Calculated properties

1. magnesium metaborate (C2/c): r²SCAN volume 7.8 Å³/atom
2. Sc3Cu5 (C2/c), no spin: r²SCAN volume 15.5 Å³/atom
3. KMn4As3 (P4/mmm): r2SCAN+rVV10 volume 24.0 Å³/atom
4. Fe4S3 (I4/mmm): r2SCAN+rVV10 volume 14.3 Å³/atom
5. iron(III) fluoride (Pmma): HSE volume 14.8 Å³/atom; vs measured: FeF3 (R-3c): volume 12.98 Å³/atom (diffraction)
6. InSbSe3 (R3m): r2SCAN+rVV10 volume 28.8 Å³/atom
7. ZrAu2AsP (Pmmn): r2SCAN+rVV10 volume 17.7 Å³/atom
8. Mn2GaSi (P-31m): r²SCAN volume 13.9 Å³/atom
9. KV4O8(PO4)·4H2O (P2/c): r2SCAN+U volume 11.1 Å³/atom
10. Ni3PdSb3 (P21/m): r2SCAN+rVV10 volume 17.0 Å³/atom
11. CrNiSi2 (Pbam): r²SCAN volume 12.1 Å³/atom
12. V10Si3O16 (R-3m): r2SCAN+U volume 10.2 Å³/atom